Computed values

L12 FePd₃ / HSEsol / cell parameter a 3.829 Å [experiment: a = 3.852 Å (AuCu3 type, 296 K, ordered, about 12% Pd on Fe sites, neutron powder diffraction)]
rocksalt lead(II) telluride [Fm3̄m] / r²SCAN+D3 / atomic volume 34.2 A^3/atom [experiment: volume 33.60 Å³/atom (diffraction)]
monoclinic sodium nickelate / BEEF-vdW / elastic stiffness constant C33 185 GPa / elastic stiffness constant C44 62.0 GPa / elastic stiffness constant C66 74.5 GPa
EuTiO₃ (ETO) [Pm3̄m] / HSEsol / electronic part of the relative permittivity (εel) 7.49 [experiment: electronic permittivity 5.88 (perovskite, ceramic, 300 K, infrared reflectivity above phonon frequencies)]